DFT results

Q: What does DFT-PBE give for a (10-10) film of silver titanium germanide AgTiGe (roughly 12 angstroms thick, using the ordered phase's crystallographic axes, outermost silver atoms replaced by palladium)?
A: The N(E) within ~0.2 eV of E$_F$ is 0.770 states/eV per atom, the spin polarisation of the electronic states near the Fermi level is 5.52 % and the largest local magnetic moment (spin contribution) is 0.622 μB.

Task: estimate the DFT-PBE result for the (10-10) facet of tantalum niobium nitride TaNbN$_2$ in P-3m1 (film 10.0 angstroms in thickness) (remark: doubtful: it includes the strain energy of another functional's geometry).
Answer: surface energy 2.10 J m-2

Q: What does DFT-PBEsol give for CsCl-type CoFe?
A: The net magnetization is 2.25 μB per atom.
Experimentally, CoFe (Pm-3m) has a saturation moment per atom of 2.42 μB (ordered alloy).

Q: What does r²SCAN+rVV10 give for WNbSSe$_3$ in P3m1?
A: The a-axis lattice constant is 3.349 angstrom and the lattice parameter c is 25.68 angstrom.

Task: estimate the DFT-PBEsol result for C54 TiSi$_2$(0 0 1) (film 10.6 angstroms in thickness).
Answer: average nearest-neighbor distance ⟨d$_{NN}$⟩ 2.513 angstrom, distance between the top and bottom atomic planes of the slab 8.524 angstrom and shortest nearest-neighbor distance 2.489 angstrom

Q: What does DFT-PBEsol give for Sn$_2$SeS in P4/mmm?
A: The volume is 24.9 Å³/atom.

Task: estimate the DFT-PBEsol result for intermetallic AuCuSn$_2$(11-20) in P312 (film 7.3 angstroms in thickness).
Answer: N(E) within ~0.2 eV of E$_F$ 0.502 states/eV per atom

Task: estimate the DFT-PBEsol result for the (1 0 0) facet of gallium aluminum arsenide Ga$_2$AlAs$_3$ in Imm2 (film 10.1 angstroms in thickness).
Answer: IP 5.09 eV

Q: What does HSE03 give for the (001) surface of Si in Ia-3 (13.3 Å film, hydrogen-capped)?
A: The theoretical electronic band gap is 0.48 eV.
In the lab, bulk Si (Ia-3) shows a band gap of 0.03 eV (far-infrared transmission).

Q: What does PET-MAD-S 1.6 (machine-learned potential) give for Mg$_4$S$_2$SeTe(11-20) in P3m1 (film 10.5 angstroms in thickness)?
A: The surface energy is 0.43 J m-2.

Task: estimate the DFT-PBEsol result for a Sn substitutional on Ti (Sn$_{\mathrm{Ti}}$) in titanium nitride TiN (1/16 substitution).
Answer: N(E) within ~0.4 eV of E$_F$ 0.365 states/eV per atom

Task: estimate the PBE0@PBE result for the (111) surface of vacancy-ordered double perovskite Cs2PbCl6 in Fm-3m (6.3 Å film).
Answer: IP 8.38 eV